| compound | symmetry | case | method | ionization energy [eV] | measured |
|---|---|---|---|---|---|
| In5NP3As | Cm | (010) surface, 4.0 Å film | PBEsol | 5.47 | - |
| perovskite GdNiO$_3$ (100) surface | No. 62 | film thickness 8.2 Å | PBEsol | 5.54 | - |
| CrSCl | No. 59 | freestanding sheet, 1 monolayer | HSE06 | 7.48 | - |
| IrF4 | Fdd2 | (100) surface, 9.4 Å film | r2SCAN | 7.36 | - |
| Li2HCl | R-3m | (11-20) surface, 5.0 Å film | LDA | 5.24 | - |
| In$_2$GaAlS$_6$ (110) surface | No. 15 | film thickness 8.3 Å | r2SCAN+rVV10 | 6.43 | - |
| CdHgZn$_2$Te$_4$ (010) surface | No. 8 | film thickness 8.8 Å | PBEsol+D3(BJ) | 5.31 | - |
| BaMgY2O5 | Immm | (100) surface, 5.6 Å film | HSE12 | 4.85 | - |
| InSnBr3 | R-3 | (10-11) surface, 12.8 Å film | HSE06 | 5.64 | - |
| Sc$_2$Zr$_2$O$_7$ (110) surface | No. 12 | film thickness 10.6 Å | PBEsol | 6.85 | - |
| PbCuF$_4$ (010) surface | No. 12 | film thickness 8.6 Å | LDA+U | 8.07 | - |
| cubic CeO$_2$ (111) surface | - | film thickness 15.6 Å | r2SCAN+SOC | 6.56 | CeO2 (Fm-3m): ionisation energy = 7.55 eV (film, (111) face, photoelectron spectroscopy) |